| formula | space group | method | remark | result | experiment |
|---|---|---|---|---|---|
| ScAlN2 | P-4m2 | DFT (PBE) | - | average high-frequency dielectric constant 5.919; n∞ (orientational average) 2.433; signed birefringence (nε − nω) 0.039 | - |
| Sc3AlN4 | P-43m | DFT (PBE) | - | average high-frequency dielectric constant 6.319; n∞ (orientational average) 2.514; signed birefringence (nε − nω) 0.000 | - |
| Cu4I3Cl | P-43m | DFT (PBEsol) | doubtful: differences from other cells or methods may come from unequal k-meshes, smearings or other settings | average high-frequency dielectric constant 6.520 | - |
| BaAl2B2O7 | R32 | DFT (PBE) | - | average high-frequency dielectric constant 2.498; n∞ (orientational average) 1.581; signed birefringence (nε − nω) -0.081 | electronic permittivity = 2.3 (along c, square of the refractive index at the longest measured wavelength) |
| β-AlH3 | - | DFT (PBEsol) | - | average high-frequency dielectric constant 3.608; n∞ (orientational average) 1.899; signed birefringence (nε − nω) 0.000 | - |
| MgV2O6 | C2/m | DFT (PBEsol) | - | average high-frequency dielectric constant 4.119; n∞ (orientational average) 2.030 | - |
| Al4Sb2AsP | P-42m | DFT (PBEsol) | doubtful | average high-frequency dielectric constant 10.90 | - |
| Al3BN4 | P-43m | DFT (PBE) | - | average high-frequency dielectric constant 4.855; n∞ (orientational average) 2.203; signed birefringence (nε − nω) 0.000 | - |
| gamma-P3N5 | Imm2 | DFT (PBEsol) | - | average high-frequency dielectric constant 5.318; n∞ (orientational average) 2.306 | - |
| LuYO3 | Cm | DFT (r2SCAN) | - | average high-frequency dielectric constant 4.100; n∞ (orientational average) 2.025 | - |
| ZnSiN2 | P21/c | DFT (PBE) | - | average high-frequency dielectric constant 4.975; n∞ (orientational average) 2.231 | ZnSiN2 (Pna21): refractive index = 2.18 (film, at 676.4 nm, in the basal plane, TM guided mode, assumed to be n_y) |
| Ga3Al2InN6 | P31m | DFT (PBEsol) | - | average high-frequency dielectric constant 5.725; n∞ (orientational average) 2.393; signed birefringence (nε − nω) 0.029 | - |
| VCoSi | F-43m | DFT (PBE) | doubtful | average high-frequency dielectric constant 28.40; n∞ (orientational average) 5.330 | - |
| A-type Lu2O3 | P-3m1 | DFT (r2SCAN) | - | average high-frequency dielectric constant 4.227; n∞ (orientational average) 2.056; signed birefringence (nε − nω) -0.046 | Lu2O3 (Ia-3): electronic permittivity = 4, refractive index = 1.93 (ceramic, at 532 nm) |
| Sn2SiGeS4Se4 | C2 | DFT (PBEsol) | - | average high-frequency dielectric constant 6.884; n∞ (orientational average) 2.624 | - |
| Zr2SnPtS8 | C2/m | DFT (PBE) | doubtful | average high-frequency dielectric constant 9.707 | - |
| MgBr2 | C2/m | PBE+D3(BJ) | - | average high-frequency dielectric constant 3.433; n∞ (orientational average) 1.853 | - |
| HfZrO4 | I-4m2 | DFT (PBE) | - | average high-frequency dielectric constant 4.258; n∞ (orientational average) 2.063; signed birefringence (nε − nω) -0.032 | - |
| TlCl | Fm-3m | DFT (PBEsol) | - | average high-frequency dielectric constant 4.144; n∞ (orientational average) 2.036; signed birefringence (nε − nω) 0.000 | TlCl (Pm-3m): electronic permittivity = 5.1 (square of refractive index); TlCl (cubic, Pm-3m): refractive index = 2.247 (at 589 nm) |
| GaAlN2 | P3m1 | r²SCAN+D3(BJ) | - | average high-frequency dielectric constant 4.733; n∞ (orientational average) 2.175; signed birefringence (nε − nω) 0.034 | Al0.5Ga0.5N (alloy, P63mc): electronic permittivity = 4.4 (film, in the basal plane, infrared ellipsometry) |
| Ga2AlN3 | Cm | DFT (PBE) | - | average high-frequency dielectric constant 5.436; n∞ (orientational average) 2.332 | - |
| W2PN3 | Cm | DFT (PBEsol) | doubtful | average high-frequency dielectric constant 16.09; n∞ (orientational average) 4.012 | - |
| Al2Ga2P3As | Amm2 | DFT (PBEsol) | - | average high-frequency dielectric constant 9.906; n∞ (orientational average) 3.147 | - |
| Sc3AlInN5 | Cm | DFT (PBEsol) | - | average high-frequency dielectric constant 8.868 | - |